Calculations on tetragonal WHfSi (space group I4mm) with revPBE yield a DOS within ~0.2 eV of EF of 0.441 states/eV per atom and an avg. Fermi velocity vF of 4.129 10⁵ m/s.
Calculations on cubic TaWMo₂ (space group F4̄3m) with DFT-PBEsol yield a compression modulus of 274 GPa.
In experiments on unstrained CaS (Fm-3m), the volume is 23.03 Å³/atom (diffraction). With PBE+D3(BJ), we obtain for rock-salt CaS (space group Fm-3m) (+0.8% biaxial strain in the (001) plane) a cell volume per atom of 22.7 Å³/atom.
With DFT (r2SCAN), we obtain for tetragonal HfNbTiN₃ (space group I4mm) a crystallographic density Dx of 9.287 g/cc, an average distance from each atom to its closest neighbor of 2.141 Å, a lattice parameter a of 3.109 Å, a lattice parameter c of 13.37 Å and a mean distance d_avg of the 6 nearest atoms from the Nb site of 2.225 Å.
With DFT-PBEsol, we obtain for A15 V3Ir (space group Pm-3n) a room-temperature resistivity of 23.1 μΩ-cm.
With DFT-PBEsol, we obtain for Na2MoO4 (space group Fd-3m) a frequency of the lowest Γ-point optical mode (negative values denote imaginary frequencies) of 112.8 1/cm, a Tr(κL)/3 at room temperature of 2.391 W m-1 K-1 and an isotopically pure lattice thermal conductivity κ_pure at room temperature, averaged over x, y and z of 2.440 W m-1 K-1.
With PET-OMat-S (machine-learned potential), we obtain for tetragonal LiBeSb (space group P4/nmm) (remark: without LO-TO splitting) a top zone-centre optical mode of 474 1/cm.
With DFT-PBEsol, we obtain for hcp zinc (space group P6₃/mmc) a mean free path le of conduction electrons at room temperature of 18.57 nm.
Experimentally, unstrained BAs (F-43m) has a volume of 13.63 Å³/atom (diffraction). Calculations on cubic boron arsenide ((111) biaxial strain, ε = -0.8%) with PET-OMat-S (machine-learned potential) yield a cell volume per atom of 13.8 Å³/atom.
With DFT-PBE, we obtain for cubic Ti₃NbH₈ (space group Pm3̄m) (remark: doubtful: it includes the strain energy of another functional's geometry) an enthalpy of formation of -0.42 eV per atom.
Experimentally, ScCu2In (Fm-3m) has a = 6.362 Å (diffraction). Calculations on Heusler ScCu₂In with DFT-PBEsol yield a crystallographic density Dx of 7.544 g/cc, an average distance from each atom to its closest neighbor of 2.737 Å, a lattice parameter a of 6.321 Å and a mean distance d_avg of the 8 nearest atoms from the In site of 2.737 Å.
When LiAlO2 (P41212) is measured, the thermal conductivity is 13.5 W/(m K) (300 K, experimental value quoted from Ortiz et al.). Calculations on δ-lithium aluminum oxide with DFT-PBEsol yield a frequency of the lowest Γ-point optical mode (negative values denote imaginary frequencies) of 184.5 1/cm, a Tr(κL)/3 at room temperature of 22.10 W m-1 K-1, a κph(300 K) perpendicular to the c axis of 23.78 W m-1 K-1, a c-axis component of the lattice thermal conductivity tensor at room temperature of 18.76 W m-1 K-1 and an isotopically pure lattice thermal conductivity κ_pure at room temperature, averaged over x, y and z of 22.24 W m-1 K-1.
In the lab, LiScS2 (R-3m) shows a = 3.687, c = 18.318 Å (α-NaFeO2 type). With DFT-PBEsol, we obtain for rhombohedral LiScS₂ (space group R3̄m) a lattice parameter a of 3.648 Å, a lattice parameter c of 17.98 Å, a crystallographic density Dx of 2.789 g/cc and an average distance from each atom to its closest neighbor of 2.571 Å.
With PET-OMAD-S (machine-learned potential), we obtain for tetragonal Ti₂Fe (space group I4/mcm) a GH of 25.23 GPa, a VRH-averaged elastic modulus E of 71.34 GPa, an elastic stiffness c11 of 178.4 GPa, an elastic stiffness c12 of 141.9 GPa, an elastic stiffness c13 of 92.13 GPa and an elastic stiffness c33 of 232.2 GPa.
With RPBE, we obtain for tetragonal Sn₂GeSi (space group P4̄m2) a cell volume per atom of 29.7 Å³/atom.
When V2AlC (P63/mmc) is measured, the formation enthalpy is -188.3 kJ/mol (298 K, from measured equilibrium temperature). With DFT-PBEsol, we obtain for V2AlC MAX phase (space group P63/mmc) an enthalpy of formation of -0.58 eV per atom.
Experimentally, BP (F-43m) has a band gap of 2.0 eV (zinc blende). Calculations on zinc-blende BP (space group F-43m) with DFT-PBE yield a theoretical band gap of 1.24 eV.
Calculations on HfZrN2 (space group P-6m2) with DFT (r2SCAN) (remark: without LO-TO splitting) yield a top zone-centre optical mode of 636 1/cm.
Calculations on pyrite iron(II) disulfide (at 10 GPa) with DFT-PBEsol (remark: doubtful: the gap is so narrow that the bands may be inverted) yield a hole effective mass (harmonic mean over directions) of 1.556 m₀.
Calculations on trigonal TaNbGe (space group P3m1) with DFT-PBEsol yield an elastic stiffness c13 of 148.9 GPa, an elastic stiffness c33 of 263.7 GPa, an elastic stiffness c44 of 77.91 GPa, a direction-averaged Drude plasma frequency of 4.724 eV, an intraband plasma frequency ωp (E ∥ ab) of 4.713 eV and a Drude ħω_p (c-axis component) of 4.747 eV.
When unstrained AlAs (F-43m) is measured, the band gap is 2.17 eV (indirect, approximate). With PBE0, we obtain for cubic aluminum arsenide (+1.5% [001] uniaxial strain) a theoretical band gap of 2.74 eV.
With DFT-PBEsol, we obtain for layered LiRhO₂ (-0.8% [112̄0] uniaxial strain) a cell volume per atom of 9.3 Å³/atom.
Calculations on cubic CaMg₃O₄ (space group Pm3̄m) with DFT (r2SCAN) yield a mixing energy relative to CaO and MgO in the Fm3̄m structure of 166.2 meV atom⁻¹.
With DFT-PBEsol, we obtain for SnSiO4 (space group I-4) (remark: without LO-TO splitting) a top zone-centre optical mode of 938 1/cm.
Calculations on trigonal SrSn₂Sb₂ (space group P3̄m1) with DFT-PBE yield an enthalpy of formation of -0.30 eV per atom.
With PET-OMAD-S+D3(BJ) (machine-learned potential), we obtain for C (space group Fd-3m) (+2% biaxial strain in the (001) plane, other dimensions held) an E_strained − E_unstrained of 15.00 meV atom⁻¹ and a mean biaxial stress (tension positive) of 21.04 GPa.
Experiment gives unstrained KF (Fm-3m) a highest zone-centre phonon of 185.8 cm⁻¹. With DFT-PBEsol, we obtain for B1 potassium fluoride ((001) biaxial strain, ε = -1%) (remark: without LO-TO splitting) a top zone-centre optical mode of 199 1/cm.
Calculations on hexagonal Pt₃Ir (space group P6̄m2) with DFT (r2SCAN) yield a theoretical band gap of 0.00 eV.
With SevenNet-l3i5 (machine-learned potential), we obtain for tetragonal Hf₂ZrTiN₄ (space group I4̄m2) a compression modulus of 261 GPa.
Calculations on trigonal TaSi₃C₄ (space group P3m1) with GFN1-xTB (tight binding) yield a DOS within ~0.2 eV of EF of 0.357 states/eV per atom, a GH of 90.92 GPa, a VRH-averaged elastic modulus E of 233.4 GPa, an elastic stiffness c11 of 331.1 GPa, an elastic stiffness c12 of 120.9 GPa and an elastic stiffness c13 of 86.76 GPa.
Calculations on PbTiO3 (space group P4mm) (+2.25% biaxial strain in the (001) plane, other dimensions held) with r2SCAN0 yield a theoretical Eg^dir of 4.548 eV.
With DFT-PBEsol, we obtain for delafossite CuGaO2 (space group R-3m) (at 20 GPa) (remark: doubtful) a linear thermal expansion coefficient parallel to the c axis at room temperature of -0.720 ppm/K.